GAM run on triclinic CH3N3O2Se in P-1, at a pressure of 2 GPa finished: calculated smallest direct gap = 3.569 eV
HLE16 run on tetragonal CuAlS2 in P4_2/m finished: calculated smallest direct gap = 4.313 eV; vs measured: CuAlS2 (chalcopyrite, I-42d): band gap = 3.5 eV
HSE06 run on InGeP in P3m1, on the lattice of AlGeP finished: calculated smallest direct gap = 1.402 eV, median energy of the optical transitions = 5.099 eV
rVV10 run on hcp Ar in P6_3/mmc finished: calculated smallest direct gap = 8.315 eV; vs measured: Ar (Fm-3m): band gap = 14.15 eV
HSE06 run on rhombohedral Bi2TeI in R-3m (remark: doubtful) finished: calculated smallest direct gap = 0.292 eV
M11 run on C18H16O4S2 in P21/c finished: calculated smallest direct gap = 8.141 eV
HSE06+D3(BJ) run on C10H4Bi2S2 in P21/c (remark: doubtful: the cell isn't fully relaxed) finished: calculated smallest direct gap = 0.753 eV
revM11 run on Ag2HgSiS2Se2 in Fmm2 finished: calculated smallest direct gap = 5.731 eV
CAM-B3LYP run on C9H7As3 in P-1, at 4 GPa finished: calculated smallest direct gap = 3.497 eV
r2SCAN+SOC run on tetragonal Pb2ZrO2Se2 in I4/mmm, +1% uniaxial deformation along [110] finished: calculated smallest direct gap = 1.450 eV
r²SCAN run on hexagonal W2MoS4Se2 in P-6m2 finished: calculated smallest direct gap = 1.270 eV
HSE06 run on trigonal SrCaCu2As2 in P-3m1, +1.5% strain along the [0001] axis, no transverse cell relaxation finished: calculated smallest direct gap = 0.886 eV
SOGGA11-X run on trigonal ZnGa2S4 in P-3m1 finished: calculated smallest direct gap = 3.538 eV
HSE06 run on trigonal InGa5AsSb5 in P3m1 finished: calculated smallest direct gap = 0.611 eV
B1WC run on orthorhombic MgHg3Se2Te2 in Cmm2 finished: calculated smallest direct gap = 0.667 eV
PBEsol run on monoclinic Pb2HgS2Cl2 in C2/m, ε_biax = +2% in the (001) plane (remark: doubtful: it relaxed to a cell whose proportions differ from the given one's by over 8%) finished: calculated smallest direct gap = 2.098 eV